First-principles data

With LDA, we obtain for intermetallic Nb2Cu (#194) (at p = 5 GPa) a V/N of 15 Å³ per atom.

Experiment gives H8TiN2F6 (P-3m1) a volume of 8.39 Å³/atom (diffraction). Calculations on H8TiN2F6 (#164) with rev-vdW-DF2 yield a V/N of 8 Å³ per atom.

With B1WC, we obtain for lead mercury selenide (PbHgSe2) (#122) a V/N of 33 Å³ per atom.

With GGA-PBEsol, we obtain for titanium zirconium bismuth phosphide (Ti3ZrBi2P2) (#164) (P3m1 ordering, 4% unlike pairs) a V/N of 19 Å³ per atom.

Calculations on intermetallic Co7Al (#225) (under biaxial strain of -0.8% in the (001) plane) with EAM (force field) yield a V/N of 12 Å³ per atom.

With r²SCAN, we obtain for Li2CuTaSe2S2 (Fmm2) a V/N of 22 Å³ per atom.

With PET-MAD-S 1.6 (machine-learned potential), we obtain for Mg2HgS2Te (#8) a V/N of 27 Å³ per atom.

Calculations on cesium indium chloride (Cs2InCl5) (#123) with PET-OMat-S (machine-learned potential) yield a V/N of 38 Å³ per atom.